Calculated properties

| Formula | Symmetry | System | experiment | Method | Volume [Å³/atom] |
|---|---|---|---|---|---|
| Co2Ni3Mo | P-6m2 | - | - | MACE-MPA-0 (machine-learned potential) | 11.8 |
| RuGd3O7 | Cmcm | -1.5% biaxial strain in the (010) plane | unstrained RuGd3O7 (Cmcm): volume = 13.11 Å³/atom (diffraction) | PET-OMat-S (machine-learned potential) | 13.2 |
| ZnCu2MgO4 | Pmm2 | Pmm2 order with 67% unlike pairs | - | GGA-PBEsol | 10.8 |
| Cd3W2N6 | I4/mmm | - | - | GGA-PBEsol | 13.1 |